First-principles data

Q: What does r2SCAN give for Rh3Zn2Al (Cmmm)?
A: The nearest-neighbour bond length d(Rh–Al) is 2.56 Å and the nearest-neighbour bond length d(Rh–Zn) is 2.57 Å.

Task: estimate the r2SCAN result for monoclinic Ag2Pd3Se6 (C2/m).
Answer: EFG tensor eigenvalue V_zz for Ag -2.61 ×10²¹ V/m² and EFG asymmetry parameter η at the Ag site 0.30

Q: What does HSE06 give for sodium rhodizonate (NaC3O3)?
A: The calculated min. direct gap is 1.61 eV and the calculated E_g^SOC is 1.42 eV.

Q: What does r2SCAN give for monoclinic KPaGeO5 (C2/c)?
A: The DOS effective mass m_d* of the conduction band is 34 m_e, the N_c at 300 K is 4.9e+21 per cm³, the energy separation to the next conduction band is 0.00 eV, the hole mass is 2.9 m_e, the effective hole mass for density of states calculations is 7.7 m_e and the effective DOS N_v (T = 300 K) is 5.4e+20 per cm³.

Q: What does r2SCAN give for monoclinic Na2LiScF6 (P21/c)?
A: The E_above_hull is 12 meV atom⁻¹, the cohesive energy of the solid is 4.85 eV atom⁻¹ and the volumetric mass density is 3.02 g/cm^3.

Q: What does r2SCAN give for orthorhombic CaCuSn2 (Cmcm)?
A: The interband imaginary permittivity ε″ at 3 eV is 17 and the interband imaginary permittivity ε″ at 5 eV is 6.1.

Q: What does r2SCAN+U give for trigonal CaZnMnF6 (P-31c)?
A: The magnetic moment is 0.00 μB per atom.

Q: What does r2SCAN give for monoclinic FrS2AtO8 (C2/m)?
A: The b-axis electron effective mass is 0.34 m_e, the electron effective mass m_e* at 13° from the (001) normal is 4.1 m_e and the electron effective mass along a direction 13° from [100] is 12 m_e.

Q: What does r2SCAN+U give for orthorhombic CsBa2UO5 (Immm)?
A: The average Bader volume per Cs atom is 34.8 Å³, the average Bader volume per Ba atom is 25.5 Å³, the average Bader volume per U atom is 15.2 Å³ and the average Bader volume per O atom is 16.3 Å³.

Q: What does r2SCAN give for orthorhombic Ca2Ir5B4 (Fmmm)?
A: The reflectivity (450 nm) is 46 %, the reflectivity (550 nm) is 47 %, the reflectivity (633 nm) is 45 % and the reflectivity (650 nm) is 45 %.

Q: What does r2SCAN+rVV10 give for monoclinic C14H8Cl2CuO4 (P21/c)?
A: The nearest-neighbour bond length d(H–C) is 1.08 Å, the nearest-neighbour bond length d(C–O) is 1.25 Å, the first-neighbor distance r(C–C) is 1.37 Å, the nearest-neighbour bond length d(C–Cl) is 1.74 Å and the nearest-neighbour bond length d(Cu–O) is 1.91 Å.

Task: estimate the r2SCAN result for monoclinic YMg5Pd6 (P2/m).
Answer: average Bader volume per Y atom 13.9 Å³, average Bader volume per Mg atom 5.7 Å³ and average Bader volume per Pd atom 26.5 Å³

Q: What does r2SCAN give for tetragonal SrCa2Ag (P4mm)?
A: The nearest-neighbour bond length d(Ca–Ag) is 3.20 Å, the nearest-neighbour bond length d(Sr–Ag) is 3.39 Å and the first-neighbor distance r(Ca–Ca) is 3.86 Å.

Task: estimate the r2SCAN+rVV10 result for triclinic C8H12O4 (P-1).
Answer: m_e* 7.90 m_e

Q: What does r2SCAN+rVV10 give for tetragonal Cs2TcICl5 (I4mm)?
A: The DOS effective mass m_d* of the conduction band is 8.9 m_e, the N_c at 300 K is 6.6e+20 per cm³, the ΔE to next CB (same spin) is 0.00 eV, the hole mass is 2.3 m_e, the effective hole mass for density of states calculations is 3.4 m_e and the effective DOS N_v (T = 300 K) is 1.6e+20 per cm³.

Task: estimate the r2SCAN+U+rVV10 result for K2Ni(CO3)2·4H2O (P21/c).
Answer: volume 9.8 Å³ per atom
Experimentally, K2Ni(CO3)2·4H2O (P21/c) has a volume of 10.17 Å³/atom (293 K, diffraction).